| Formula | Space group | Case | Theory | Volume [Å³/atom] | observed |
|---|---|---|---|---|---|
| Sn2Ge3Se5 | #12 | -1% biaxial strain in the (001) plane | PBEsol | 23.0 | - |
| Ba3MgNb2O9 | P-3m1 | - | r2SCAN | 13.7 | volume = 13.64 Å³/atom (diffraction) |
| AlY3O6 | #8 | - | MACE-MPA-0 (machine-learned potential) | 13.6 | - |
| BiSbCl3I3 | P3 | - | MACE-MPA-0+D3(BJ) (machine-learned potential) | 37.5 | - |